Simulation summary

At the r²SCAN+rVV10 level, InPbAsI2 [P-6m2] shows a volume of 41.4 Å^3/atom.
At the rev-vdW-DF2 level, VOCl [Pmmn] shows a volume of 16.2 Å^3/atom. Experiment gives VOCl (Pmmn) a volume of 16.44 Å³/atom (diffraction).